First-principles data

MoCu in #129 by PBE -> electronic density of states near the Fermi level (within about 0.2 eV) 0.577 states/eV per atom, ⟨vF⟩ 4.014 10⁵ m/s
Ti3Mo2Cu5 in P3m1, at 15 GPa by PET-OMat-S (machine-learned potential) -> average volume per atom 13 A^3/atom
RbCdBr3 in P63mc by PBEsol -> energy relative to the Pm-3m phase -26.64 meV per atom
Cs2NaCoF6 in #166, +0.5% biaxial strain in the (0001) plane by PBE -> largest atomic spin magnetic moment 1.835 Bohr magnetons
PbSb2Te4 in #119 by MACE-MPA-0 (machine-learned potential) -> average volume per atom 35 A^3/atom
Bi2GaInSe6 in P-6m2 by PBEsol -> average volume per atom 28 A^3/atom
Cu2O in Pn-3m, +4.5% biaxial strain in the (001) plane by PBE -> strain energy per atom 8.121 meV per atom, average in-plane stress (tensile positive) 2.219 GPa
HfZrTiN3 in #5 by PBEsol -> electronic density of states near the Fermi level (within about 0.4 eV) 0.377 states/eV per atom
FePt3 in #123, at 4.5 GPa by PBEsol -> volumetric change -1.643 %
CdHgO2 in #123, -1.5% biaxial strain in the (001) plane by PET-OMat-S (machine-learned potential) -> average volume per atom 14 A^3/atom; vs experiment: unstrained CdHgO2 (C2/m): volume 15.04 Å³/atom (diffraction)
NbWS4, sheet by PBE -> work function 5.9 eV
Ba3HfNb2O9 in #123, at 3 GPa by PBE -> electronic density of states near the Fermi level (within about 0.4 eV) 0.168 states/eV per atom
zirconia in #137, -3.6% biaxial strain in the (001) plane by PBE -> strain energy per atom 52.77 meV per atom, average in-plane stress (tensile positive) -21.23 GPa
TaSiGe2 in P-4m2 by r²SCAN+SOC -> electronic density of states near the Fermi level (within about 0.2 eV) 0.706 states/eV per atom, ⟨vF⟩ 3.435 10⁵ m/s
PtNi in #166, on the lattice of PtCu by SCAN -> electronic density of states near the Fermi level (within about 0.2 eV) 0.371 states/eV per atom, ⟨vF⟩ 7.805 10⁵ m/s, spin polarisation of the electronic states near the Fermi level -7.26 %, largest atomic spin magnetic moment 1.086 Bohr magnetons; vs experiment: unstrained Ni0.5Pt0.5 (alloy, Fm-3m): ordered moment 0.28 μB (for Ni, magnetic diffuse neutron scattering)
Nb7MoN8 in Pmm2, +0.8% biaxial strain in the (010) plane by r²SCAN -> electronic density of states near the Fermi level (within about 0.4 eV) 0.194 states/eV per atom, strain energy per atom 2.995 meV per atom, average in-plane stress (tensile positive) 5.795 GPa
face-centered cubic palladium, +1% uniaxial strain along [111] by PET-OMAD-S (machine-learned potential) -> strain energy per atom 0.804 meV per atom, longitudinal stress in uniaxial tension (+) or compression (−) 1.724 GPa
YSc2InN4 in #10, +4.5% shear strain between [100] and [010] by PBEsol -> calculated E_gap 0.6 eV
YPt4B in #191 by optB88-vdW -> electronic density of states near the Fermi level (within about 0.4 eV) 0.366 states/eV per atom
Hf3Zr3N4O6 in #8, +3% uniaxial strain along [010] by HSE06@PBE -> calculated E_gap 4.3 eV
CaCu3Os4O12 in Im-3 by MACE-MPA-0 (machine-learned potential) -> bulk modulus B0 218 GPa
ZrPI in #156 by PBE+D3(BJ) -> lattice parameter along the a axis 3.825 Å, lattice parameter c 6.230 Å, crystallographic density Dx 5.241 g/cc, average nearest-neighbor distance 2.694 Å
MnFe2Pt9 in P4/mmm by PBEsol (remark: doubtful: it includes the strain energy of another functional's geometry) -> ΔHf -0.2 eV atom⁻¹
ThCo5 in P6/mmm by PET-OMat-S (machine-learned potential) -> average volume per atom 14 A^3/atom; vs experiment: volume 14.43 Å³/atom (diffraction)